Simulation summary

According to PET-OMAD-S (machine-learned potential), yttrium niobate [P2₁/c, no. 14] has a volume of 13 Å³ per atom. Experimentally, YNbO4 (C2/c) has a volume of 12.22 Å³/atom (diffraction).
According to GGA-PBE, EuCu [Pm-3m] has a volume of 24 Å³ per atom.
According to MACE-MPA-0 (machine-learned potential), InBP2 [P3m1] has a volume of 18 Å³ per atom.
At the r²SCAN level, LiLaCdP₂ [Pmmm, no. 47] shows a volume of 20 Å³ per atom.
According to MACE-MPA-0 (machine-learned potential), chalcopyrite silver aluminum sulfide has a volume of 22 Å³ per atom. When AgAlS2 (I-42d) is measured, the volume is 20.80 Å³/atom (diffraction).
At the SevenNet-0 (machine-learned potential) level, Cu₃TeS₃Cl [R3m, no. 160] shows a volume of 20 Å³ per atom. In the lab, it shows a volume of 20.25 Å³/atom (diffraction).
According to MEAM (force field), Co3Cu [P-3m1] has a volume of 11 Å³ per atom.
At the RPBE level, ordered Ge₀.₂₅Si₀.₇₅O₂ [P3, no. 143] shows a volume of 17 Å³ per atom.
At the PBE+D3(BJ) level, ordered SnS₁.₅Se₀.₅ [P6̄m2, no. 187] shows a volume of 22 Å³ per atom.
At the MACE-MPA-0 (machine-learned potential) level, ordered Ge₀.₂₅Si₀.₇₅ [Pmn2₁, no. 31] (+0.75% (001) biaxial strain) shows a volume of 21 Å³ per atom.
At the rev-vdW-DF2 level, W₃O₅S₄ [Amm2, no. 38] shows a volume of 21 Å³ per atom.
According to GGA-PBE, defect chalcopyrite cadmium thioaluminate [I4̄, no. 82] (pressurized to 4 GPa) has a volume of 21 Å³ per atom. As measured, CdAl2S4 (I-4) at ambient pressure has a volume of 22.82 Å³/atom (diffraction).
At the rigid-ion Morse (force field) level, MnZnO₂ [P3m1, no. 156] (under uniaxial strain of +1.6% in the [11̄00] direction) (remark: not the ground state) shows a volume of 13 Å³ per atom.
At the SevenNet-0+D3(BJ) (machine-learned potential) level, ZnSe [R3m] shows a volume of 23 Å³ per atom. In the lab, ZnSe (F-43m) shows a volume of 22.76 Å³/atom (diffraction).
At the PET-MAD-S 1.6 (machine-learned potential) level, HfZrTiN3 [P3m1] shows a volume of 11 Å³ per atom.
According to PBE+D3(BJ), AgYNF [P3m1] has a volume of 17 Å³ per atom.
At the GGA-PBEsol level, CsRbSiBrI₅ [Imm2, no. 44] (+0.8% (001) biaxial strain) shows a volume of 39 Å³ per atom.
According to PET-MAD-S 1.6 (machine-learned potential), Hf2CN [R-3m] has a volume of 12 Å³ per atom.
According to GGA-PBEsol, yttrium phosphide [P6₃/mmc, no. 194] has a volume of 27 Å³ per atom. In experiments on YP (Fm-3m), the volume is 22.57 Å³/atom (diffraction).
At the GGA-PBE level, Mn7FeNi8 [Fmmm] (-1% uniaxial strain along [100]) shows a volume of 12 Å³ per atom.
According to SevenNet-0 (machine-learned potential), Mn₆SiSnC₂ [P4/mmm, no. 123] has a volume of 11 Å³ per atom.
According to MACE-MPA-0+D3(BJ) (machine-learned potential), Ca₂ScNbO₆ [P4/mmm, no. 123] has a volume of 13 Å³ per atom.
According to PET-MAD-S 1.6 (machine-learned potential), Cu3Se2 [Cmm2] (-2.4% biaxial strain in the (001) plane) has a volume of 17 Å³ per atom. Experimentally, unstrained Cu3Se2 (P-421m) has a volume of 17.56 Å³/atom (diffraction).
According to MACE-MPA-0 (machine-learned potential), ordered TiSi₀.₅Ge₁.₅ [C222, no. 21] (+2% (001) biaxial strain) has a volume of 16 Å³ per atom.